At the rev-vdW-DF2 level, β-As2Te3 in R-3m, #166 shows a volume of 28.2 Å³ per atom. Experiment gives As2Te3 (C2/m) a volume of 28.25 Å³/atom (diffraction).
At the OFR2 level, Fe5Ir3 in Cmmm shows a volume of 12.6 Å³ per atom.
At the r²SCAN level, NbS in P-6m2 shows a volume of 15.6 Å³ per atom. Measurements on it find a volume of 15.55 Å³/atom (diffraction).
At the r²SCAN level, GdYAl in Pnma, #62 shows a volume of 27.0 Å³ per atom.
At the r²SCAN level, Sc8Zr24C in P4/mmm, #123 (treated as non-magnetic) shows a volume of 23.0 Å³ per atom.
At the PBE0 level, BaS4O13 in C2/c, #15 shows a volume of 15.4 Å³ per atom.
According to rev-vdW-DF2, Pt11SeS24 in R-3, #148 (treated as non-magnetic) has a volume of 18.5 Å³ per atom.
At the r²SCAN+rVV10 level, RaMg2Pt in Cmcm shows a volume of 27.6 Å³ per atom.